{"formula": "AlReB4", "sg": "P6/mmm, hexagonal", "xc": "GGA-PBEsol", "bulk modulus [GPa]": 255}
{"formula": "Mo3Nb5C4", "sg": "Cm, monoclinic", "xc": "GGA-PBEsol", "longitudinal speed of sound in a polycrystal [km/s]": 7.175, "transverse speed of sound in a polycrystal [km/s]": 4.044, "elastic Debye temperature [K]": 566.7}
{"formula": "HfMgO3", "sg": "R-3, rhombohedral", "xc": "MACE-MPA-0 (machine-learned potential)", "energy of formation [eV per atom]": -3.33}
{"formula": "Ba3SrSn8", "sg": "Pmn21", "xc": "PET-OMAD-S (machine-learned potential)", "volume [Å³ per atom]": 33.9}
{"formula": "TlNa2PBr6", "sg": "R-3, rhombohedral", "xc": "AM05", "volume [Å³ per atom]": 33.5}
{"formula": "CuSiSbS", "sg": "R3m, rhombohedral", "xc": "PET-OMAD-S (machine-learned potential)", "shear modulus (Hill average) [GPa]": 30.01, "Young's modulus (Hill average) [GPa]": 78.21, "elastic constant C11 [GPa]": 119.6, "elastic constant C12 [GPa]": 45.55, "elastic constant C13 [GPa]": 32.36, "elastic constant C33 [GPa]": 135.6}
{"formula": "SnSc2SrO6", "sg": "R3, rhombohedral", "case": "pressure: 4 GPa", "xc": "GGA-PBEsol", "static permittivity": 15.4}
{"formula": "vacancy-ordered layered perovskite Bi2Cs3Br9", "case": "biaxially strained by +3% in the (0001) plane", "experiment": "unstrained Bi2Cs3Br9 (layered vacancy-ordered triple perovskite, P-3m1): optical gap 2.58 eV (powder, 300 K, diffuse reflectance)", "xc": "evGW0@r2SCAN", "calculated smallest direct gap [eV]": 4.370}
{"formula": "SnCaBa2Te4", "sg": "P2/m, monoclinic", "xc": "MVS", "calculated smallest direct gap [eV]": 2.318}
{"formula": "ScInK2S4", "sg": "P-3m1, trigonal", "xc": "r2SCAN-L", "mean electron mass [electron masses]": 1.04}
{"formula": "InSnI2Br", "sg": "Cm", "xc": "DFT-LDA", "remark": "doubtful: it relaxed to a cell whose proportions differ from the given one's by over 8%", "hole mass (harmonic mean over directions) [m_e]": 0.317}
{"formula": "AlCuTi", "sg": "Imma, orthorhombic", "xc": "optB88-vdW", "net moment [μB per atom]": 0.30}
{"formula": "Au5Pd", "sg": "Cmmm, orthorhombic", "case": "keeping the NiAu5 lattice", "xc": "HSE", "density of states within about 0.2 eV of the Fermi level [states/eV per atom]": 0.232}
{"formula": "CsNaK2I4", "sg": "P2/m", "xc": "GGA-PBEsol", "remark": "without LO-TO splitting", "top optical phonon [cm⁻¹]": 129}
{"formula": "WSnCu6Se4S4", "sg": "Imm2, orthorhombic", "xc": "PET-MAD-S 1.6 (machine-learned potential)", "transverse speed of sound in a polycrystal [km/s]": 2.007, "elastic Debye temperature [K]": 242.6}
{"formula": "CaBa2Te3", "sg": "P-3m1, trigonal", "xc": "GGA-PBEsol", "long-wavelength refractive index (mean over directions)": 2.562}